CaZn in Pm3̄m, no. 221 by DFT-r2SCAN -> lattice constant a 3.653 Å, density 3.594 g/cm³, mean distance to the nearest neighbour 3.163 Å; vs observed: CaZn (CrB type, Cmcm): density 3.23 g/cm³ (X-ray density, X-ray diffraction)
RuIn₃ in P4₂/mnm, no. 136, +3% (110) biaxial strain by DFT-HSE06 -> computed smallest direct gap 0.813 eV, energy relative to the unstrained cell 20.46 meV/atom, mean in-plane stress, positive in tension 4.989 GPa
CrMg₃ in I4/mmm, no. 139 by DFT-r2SCAN -> volume 21 Å³/atom
LiNO3 in R-3c, +1.5% uniaxial strain along [1-100], other dimensions held by HSE06@PBE -> computed smallest direct gap 5.574 eV
SrSbAsO₆ in P312, no. 149 by DFT-HSE06 -> computed band gap 5.0 eV
Ti₄MoGeSi₂ in Imm2, no. 44 by DFT (LDA) -> density of states within about 0.4 eV of the Fermi level 0.696 states/eV per atom
HfSeCl₂ in R3m, no. 160 by DFT-HSE06 -> volume 20 Å³/atom
Sc₄SiGe₃ in P1̄, no. 2, ordered P1̄ structure with 50% unlike-atom pairs by PET-OMAD-S (machine-learned potential) -> bulk modulus 96 GPa
C6Br3I3 in C2/c by SevenNet-l3i5+D3(BJ) (machine-learned potential) -> volume 25 Å³/atom
scheelite-type YVO4 in I41/a, at 1.5 GPa by DFT-HSE06 -> lattice constant a 5.005 Å, lattice constant c 11.16 Å, density 4.845 g/cm³, mean distance to the nearest neighbour 1.816 Å, shortest distance from O to its first shell of neighbours 1.711 Å, longest distance from O to its first shell of neighbours 1.711 Å; vs observed: YVO4 (I41/a) at ambient pressure: a = 5.04, c = 11.24 Å (powder, X-ray diffraction); YVO4 (I41/amd) at ambient pressure: density 4.22 g/cm³ (298 K)
MgMn2B2 in I4/mmm by LDA (VWN) -> density of states within about 0.2 eV of the Fermi level 0.679 states/eV per atom, spin polarisation near the Fermi level 43.98 %, largest spin moment on one atom 0.434 μB
Ag₂Bi₂ZrO₄Se₂ in I4/mmm, no. 139, +1.5% (001) biaxial strain by BLYP -> computed band gap 0.6 eV
BaCu3O4 in Cmmm, -0.75% uniaxial strain along [100] by DFT-r2SCAN (remark: doubtful: the run may have ended in a false, metastable or unconverged electronic or spin state) -> net magnetic moment 0.0 μB/atom
Y₄PtTe₃ in Cmmm, no. 65 by DFT-r2SCAN -> density 6.745 g/cm³, mean distance to the nearest neighbour 2.954 Å, lattice constant a 8.856 Å, lattice constant b 12.33 Å, lattice constant c 4.210 Å, mean distance from the Pt site to its 6 nearest neighbours 2.842 Å
BaLaFeTaO₆ in I4̄, no. 82 by M06-SX -> net magnetic moment 0.4 μB/atom
NpN in P63mc by DFT-PBEsol (remark: without LO-TO splitting) -> highest zone-center phonon frequency 372 cm-1
NaSrHfNbO₆ in P4₂/mmc, no. 131 by DFT-PBEsol -> formation energy -3.0 eV/atom
C4H4O2 in P-1, at 1 GPa by rVV10 -> lowest optical phonon at the zone centre (negative if imaginary) 79.84 cm⁻¹
CaGeTe2 in P4/mmm by PET-MAD-S 1.6 (machine-learned potential) -> lowest optical phonon at the zone centre (negative if imaginary) -120.1 cm⁻¹
La₂TbAg in I4/mmm, no. 139 by DFT-PBEsol -> density of states within about 0.2 eV of the Fermi level 3.015 states/eV per atom, spin polarisation near the Fermi level -56.02 %, largest spin moment on one atom 5.885 μB
Nb₄FeCu₃ in P4/mmm, no. 123 by DFT-r2SCAN -> formation energy 0.2 eV/atom
YAuCu4 in F-43m by MACE-MPA-0 (machine-learned potential) -> shear modulus (Hill average) 44.04 GPa, Young's modulus (Hill average) 116.4 GPa, elastic constant C11 159.3 GPa, elastic constant C12 83.58 GPa, elastic constant C44 48.71 GPa, Poisson's ratio (Hill average) 0.322
MgHg₃S₂Se₂ in R3m, no. 160, +2% (0001) biaxial strain by MS-B86bl -> energy relative to the unstrained cell 5.673 meV/atom, mean in-plane stress, positive in tension 1.681 GPa
C14H4Se12 in P21 by rev-vdW-DF2 (remark: doubtful: it includes the strain energy of another functional's geometry) -> formation energy 0.5 eV/atom